Simulation summary

1. VCuZn2 (space group P4/mmm): GGA-PBEsol (remark: not the ground state) vL (polycrystal) 5.204 km/s, shear sound speed (polycrystalline) 2.795 km/s, Debye characteristic temperature from elastic data 395.0 K
2. CoRu7 (space group Fm-3m): SevenNet-0 (machine-learned potential) vL (polycrystal) 5.068 km/s, shear sound speed (polycrystalline) 1.335 km/s, Debye characteristic temperature from elastic data 189.8 K
3. double perovskite Ba2CdOsO6: MACE-MPA-0 (machine-learned potential) vL (polycrystal) 4.875 km/s, shear sound speed (polycrystalline) 2.498 km/s, Debye characteristic temperature from elastic data 336.3 K
4. CdPo (space group F-43m): GGA-PBEsol vL (polycrystal) 2.671 km/s, shear sound speed (polycrystalline) 1.255 km/s, Debye characteristic temperature from elastic data 125.8 K
5. Fe2Co5Ni5 (space group C2/m): GGA-PBEsol vL (polycrystal) 6.355 km/s, shear sound speed (polycrystalline) 3.414 km/s, Debye characteristic temperature from elastic data 517.8 K
6. TiMnRhGe (space group F-43m): PET-OMat-S+D3(BJ) (machine-learned potential) vL (polycrystal) 6.445 km/s, shear sound speed (polycrystalline) 3.603 km/s, Debye characteristic temperature from elastic data 508.7 K
7. Hf3Al (space group Pm-3n), on the lattice of Nb3Al: PET-OMat-S (machine-learned potential) vL (polycrystal) 4.721 km/s, shear sound speed (polycrystalline) 2.468 km/s, Debye characteristic temperature from elastic data 315.4 K
8. LiPt3 (space group Pm-3m), on the lattice of ErPt3: PET-OMat-S (machine-learned potential) vL (polycrystal) 2.607 km/s, shear sound speed (polycrystalline) 1.400 km/s, Debye characteristic temperature from elastic data 180.3 K
9. NiSc2S4 (space group Fd-3m): PET-OMat-S (machine-learned potential) (remark: not the ground state) vL (polycrystal) 5.253 km/s, shear sound speed (polycrystalline) 2.339 km/s, Debye characteristic temperature from elastic data 288.9 K
10. MnZnF4 (space group P-1): GGA-PBEsol (remark: not the ground state) vL (polycrystal) 5.327 km/s, shear sound speed (polycrystalline) 2.473 km/s, Debye characteristic temperature from elastic data 361.6 K
11. Pd4Mn5 (space group Immm): GGA-PBEsol (remark: not the ground state) vL (polycrystal) 4.624 km/s, shear sound speed (polycrystalline) 2.429 km/s, Debye characteristic temperature from elastic data 334.5 K
12. MoCo4Pt (space group F-43m): GGA-PBEsol vL (polycrystal) 5.854 km/s, shear sound speed (polycrystalline) 3.191 km/s, Debye characteristic temperature from elastic data 468.4 K
13. Ti5Ni3 (space group Im-3m): PET-OMat-S (machine-learned potential) vL (polycrystal) 5.366 km/s, shear sound speed (polycrystalline) 2.243 km/s, Debye characteristic temperature from elastic data 312.2 K
14. Nb15In (space group Pm-3m): PET-OMat-S (machine-learned potential) vL (polycrystal) 4.678 km/s, shear sound speed (polycrystalline) 1.500 km/s, Debye characteristic temperature from elastic data 192.1 K
15. Sr3SnS (space group Pm-3m): PET-MAD-S 1.6 (machine-learned potential) vL (polycrystal) 4.230 km/s, shear sound speed (polycrystalline) 2.502 km/s, Debye characteristic temperature from elastic data 249.1 K
16. Mn2CoGe (space group F-43m): PET-OMat-S (machine-learned potential) vL (polycrystal) 6.390 km/s, shear sound speed (polycrystalline) 3.257 km/s, Debye characteristic temperature from elastic data 477.9 K
17. Ag2Sb2MnSe6 (space group C2/m), on the lattice of Ag2Sb2MnS6: r²SCAN vL (polycrystal) 4.367 km/s, shear sound speed (polycrystalline) 2.142 km/s, Debye characteristic temperature from elastic data 259.2 K
18. WP (space group I41md): GGA-PBEsol vL (polycrystal) 5.853 km/s, shear sound speed (polycrystalline) 3.159 km/s, Debye characteristic temperature from elastic data 432.7 K; vs experiment: WP (Pnma): Debye temperature 472 K (single crystal, calorimetric, low-temperature specific heat)
19. Fe2PtCoNi4 (space group P4/mmm): GGA-PBEsol vL (polycrystal) 5.768 km/s, shear sound speed (polycrystalline) 3.106 km/s, Debye characteristic temperature from elastic data 460.1 K
20. RhSn2 (space group Fm-3m): PET-MAD-S 1.6 (machine-learned potential) vL (polycrystal) 3.991 km/s, shear sound speed (polycrystalline) 1.916 km/s, Debye characteristic temperature from elastic data 232.0 K
21. Pb7SnTe8 (space group Fm-3m): GGA-PBEsol vL (polycrystal) 3.184 km/s, shear sound speed (polycrystalline) 1.850 km/s, Debye characteristic temperature from elastic data 190.2 K
22. Cr3Pt (space group Pm-3m): SevenNet-l3i5 (machine-learned potential) vL (polycrystal) 5.682 km/s, shear sound speed (polycrystalline) 2.630 km/s, Debye characteristic temperature from elastic data 376.2 K
23. NbVO4 (space group Pmn21): GGA-PBEsol vL (polycrystal) 5.617 km/s, shear sound speed (polycrystalline) 3.067 km/s, Debye characteristic temperature from elastic data 447.4 K
24. Cs3SO4H (space group P-43m), on the lattice of Cs3SO4F: SevenNet-l3i5 (machine-learned potential) vL (polycrystal) 3.204 km/s, shear sound speed (polycrystalline) 1.770 km/s, Debye characteristic temperature from elastic data 203.1 K
25. Cs3H2F (space group Cmmm): WC vL (polycrystal) 2.670 km/s, shear sound speed (polycrystalline) 1.571 km/s, Debye characteristic temperature from elastic data 169.7 K
26. Ti6Ga2C (space group Fm-3m): MACE-MPA-0 (machine-learned potential) vL (polycrystal) 6.275 km/s, shear sound speed (polycrystalline) 3.184 km/s, Debye characteristic temperature from elastic data 430.7 K
27. IrSn (space group R-3m): r²SCAN vL (polycrystal) 4.002 km/s, shear sound speed (polycrystalline) 1.737 km/s, Debye characteristic temperature from elastic data 223.2 K
28. double perovskite Ba2MnWO6: SevenNet-l3i5 (machine-learned potential) (remark: not the ground state) vL (polycrystal) 5.334 km/s, shear sound speed (polycrystalline) 2.853 km/s, Debye characteristic temperature from elastic data 388.9 K
29. SrCaOsH6 (space group F-43m): MACE-MPA-0 (machine-learned potential) vL (polycrystal) 4.661 km/s, shear sound speed (polycrystalline) 2.749 km/s, Debye characteristic temperature from elastic data 400.3 K
30. Rb2CaHgF6 (space group Fm-3m): PET-MAD-S 1.6 (machine-learned potential) vL (polycrystal) 4.107 km/s, shear sound speed (polycrystalline) 1.987 km/s, Debye characteristic temperature from elastic data 253.1 K
31. Cs2NaAsF6 (space group Fm-3m): GGA-PBEsol vL (polycrystal) 3.775 km/s
32. TaNbCo6 (space group Pmm2): r²SCAN vL (polycrystal) 5.495 km/s, shear sound speed (polycrystalline) 2.839 km/s, Debye characteristic temperature from elastic data 410.4 K